Simulation summary

At the DFT (r2SCAN) level, tetragonal MgCdSi2P4 in I-4 (remark: without LO-TO splitting) shows a highest zone-center phonon of 479 cm⁻¹.

At the DFT-PBEsol level, cubic TiIr2Ga in Fm-3m (in the MnIr2Ga lattice) (remark: without LO-TO splitting) shows a highest zone-center phonon of 258 cm⁻¹.

According to DFT-PBEsol, hexagonal InGaO3 in P63/mmc (+1.5% shear strain between [0001] and [11-20]) (remark: without LO-TO splitting) has a highest zone-center phonon of 650 cm⁻¹.

According to r²SCAN+D3(BJ), RuSe2 in C2/m (+1.2% shear strain between [001] and [010]) (remark: without LO-TO splitting) has a highest zone-center phonon of 326 cm⁻¹.

At the PET-OMAD-S (machine-learned potential) level, Sr3Ag2Mg2P4 in P-3m1 (remark: without LO-TO splitting) shows a highest zone-center phonon of 323 cm⁻¹.

According to DFT (r2SCAN), monoclinic Ca2HfZrSbP3 in Pm (ε_biax = +1% in the (001) plane, all other strains zero) (remark: without LO-TO splitting) has a highest zone-center phonon of 307 cm⁻¹.

At the DFT (LDA) level, trigonal GeInSbSe in P3m1 (in the GeGaSbSe lattice) (remark: doubtful: it relaxed to a cell whose proportions differ from the given one's by over 8%; without LO-TO splitting) shows a highest zone-center phonon of 269 cm⁻¹.

At the DFT-PBEsol level, tetragonal TiRu2Pt2Al3 in P4mm (remark: without LO-TO splitting) shows a highest zone-center phonon of 421 cm⁻¹.

According to HISS, cubic Nb3CrC4 in Pm-3m (remark: without LO-TO splitting) has a highest zone-center phonon of 646 cm⁻¹.

At the SevenNet-l3i5 (machine-learned potential) level, Ta5V in P4/mmm (remark: without LO-TO splitting) shows a highest zone-center phonon of 205 cm⁻¹.

According to PBEsol+D3, rhombohedral BaSrTe2 in R-3m (remark: without LO-TO splitting) has a highest zone-center phonon of 140 cm⁻¹.

At the r²SCAN+D3(BJ)-ATM level, orthorhombic ScAl4P3Se3 in Pmm2 (remark: without LO-TO splitting) shows a highest zone-center phonon of 444 cm⁻¹.

According to HSEsol, B2 NiAl (under +2.25% shear between [001] and [110]) (remark: without LO-TO splitting) has a highest zone-center phonon of 316 cm⁻¹.

At the DFT (LDA) level, cubic CoAl2 in Fm-3m (remark: without LO-TO splitting) shows a highest zone-center phonon of 340 cm⁻¹.

According to PET-OMat-S (machine-learned potential), rhombohedral CdHgS2 in R3m (under 3 GPa) (remark: without LO-TO splitting) has a highest zone-center phonon of 300 cm⁻¹.

At the DFT-PBEsol level, rhombohedral Y2InS in R-3m (remark: without LO-TO splitting) shows a highest zone-center phonon of 316 cm⁻¹.

At the DFT (r2SCAN) level, α-CdP2 (remark: without LO-TO splitting) shows a highest zone-center phonon of 464 cm⁻¹. Measurements on CdP2 (P43212) find a highest zone-centre phonon of 465.7 cm⁻¹ (single crystal, infrared reflectance).

According to PET-MAD-S 1.6 (machine-learned potential), monoclinic K2ThSnS4 in P2/m (in the Rb2ThSnS4 lattice) (remark: without LO-TO splitting) has a highest zone-center phonon of 287 cm⁻¹.

According to DFT-PBEsol, orthorhombic K2Na2TiTe4 in C222 (-2% isotropic strain within the (100) plane) (remark: without LO-TO splitting) has a highest zone-center phonon of 288 cm⁻¹.

At the PET-OMAD-S (machine-learned potential) level, tetragonal Pt2ZnCu5 in I4/mmm (remark: without LO-TO splitting) shows a highest zone-center phonon of 248 cm⁻¹.

At the hybrid DFT (HSE06) level, tetragonal Ti4IrAg in P4/mmm (remark: without LO-TO splitting) shows a highest zone-center phonon of 369 cm⁻¹.

According to PET-OMAD-S (machine-learned potential), cubic BaMgZnAl in F-43m (under 1.5 GPa) (remark: without LO-TO splitting) has a highest zone-center phonon of 207 cm⁻¹.

At the hybrid DFT (HSE06) level, monoclinic Nb2Ta3 in C2/m (remark: without LO-TO splitting) shows a highest zone-center phonon of 178 cm⁻¹.

At the DFT (LDA) level, h-BN in P63/mmc (-0.75% uniaxial strain along [1-100]) (remark: without LO-TO splitting) shows a highest zone-center phonon of 1413 cm⁻¹. Experiment gives unstrained BN (hexagonal, AA' stacking, P63/mmc) a highest zone-centre phonon of 1366 cm⁻¹ (Raman spectroscopy).